Calculated properties

[r2SCAN] monoclinic Cs1 H6 K2 N3 [Cm]: formation energy = -0.40 eV per atom
[PBEsol] orthorhombic Al4 Pd2 Zn1 [Cmmm]: bulk modulus = 126 GPa
[DD-r²SCANH] monoclinic Hf2 S1 Se5 Zr1 [Cm], +1% biaxial strain parallel to (001): computed band gap = 1.52 eV
[PBEsol+DMFT] tetragonal Cu1 F2 O2 Sr2 [I4/mmm]: largest lasting moment of a d shell in the paramagnet = 0.776 μB, largest instantaneous moment of a d shell = 0.908 μB
[r2SCAN] Au4In7Pd [P-43m]: volume = 22.9 Å³ per atom
[mBEEF] orthorhombic Ag1 Al5 [Pmmm]: volume = 16.1 Å³ per atom
[PBEsol] tetragonal Cu1 Ge2 Mn1 Y1 [I-4m2]: lattice constant a = 3.992 Å, lattice constant c = 10.44 Å, density = 7.042 g/cm³, mean distance to the nearest neighbour = 2.551 Å
[r²SCAN+SOC] hexagonal Ag1 Sn1 Sr1 [P63/mmc] (remark: doubtful: it relaxed to a cell whose proportions differ from the given one's by over 8%): density of states within about 0.2 eV of the Fermi level = 0.841 states/eV per atom
[PBEsol] CuAl7 [P4/mmm]: lowest optical phonon at the zone centre (negative if imaginary) = 84.91 cm⁻¹
[MACE-MPA-0 (machine-learned potential)] orthorhombic Al1 Cu2 Sn3 [Fmm2], -3.6% axial strain along [010] at fixed cross-section: energy relative to the unstrained cell = 8.208 meV/atom, uniaxial stress, positive in tension = -3.815 GPa
[r²SCAN+D3(BJ)] monoclinic Br1 Ga1 S1 [C2/m]: hole mass (harmonic mean over directions) = 0.888 m_e
[PET-OMat-S (machine-learned potential)] Pd [Fm-3m], +1.6% biaxial strain in the (110) plane: volume = 15.6 Å³ per atom; vs experiment: unstrained Pd (Fm-3m): volume = 14.75 Å³/atom (diffraction)
[HSE06] tetragonal Cu1 Ge2 Pd1 Sc1 [I-4m2]: volume = 16.5 Å³ per atom
[PBEsol] orthorhombic Mg4 Mn1 Se2 Te3 [Imm2] (remark: not the ground state; without LO-TO splitting): highest zone-center phonon = 297 cm⁻¹
[PBEsol] trigonal Al2 Fe3 Sn1 [P-3m1]: formation energy = -0.17 eV per atom
[PET-OMat-S (machine-learned potential)] V6GeAs [Pm-3]: volume = 13.4 Å³ per atom
[HSE06] monoclinic Hg1 S1 Se1 Te2 Zn3 [Cm]: formation energy = -0.61 eV per atom
[BLYP] SnSi6C [P-42m], +1.2% biaxial strain in the (001) plane: computed band gap = 0.00 eV
[rVV10] trigonal Nb1 S1 Se3 W1 [P3m1], +1.6% (0001) biaxial strain, out-of-plane dimension fixed: density of states within about 0.2 eV of the Fermi level = 0.583 states/eV per atom, energy relative to the unstrained cell = 6.845 meV/atom, mean in-plane stress, positive in tension = 3.099 GPa
[PBEsol+DMFT] tetragonal Ga5 La1 Ni1 [P4/mmm]: largest lasting moment of a d shell in the paramagnet = 0.038 μB, largest instantaneous moment of a d shell = 0.999 μB, mass enhancement of the quasiparticles = 1.050
[GW (G₀W₀@r²SCAN)] rhombohedral Cd1 Pb4 S1 Te4 [R-3m], +0.8% biaxial strain parallel to (0001): computed band gap = 0.96 eV
[PBEsol] tetragonal Ba1 La1 O6 Zr2 [P4/mmm]: bulk modulus = 167 GPa
[r²SCAN+D3(BJ)-ATM] triclinic Ge1 N4 O2 Si3 [P1]: volume = 11.6 Å³ per atom
[PBEsol+D3(BJ)] MgSbSe2I [C2/m] (remark: doubtful): hole mass (harmonic mean over directions) = 0.701 m_e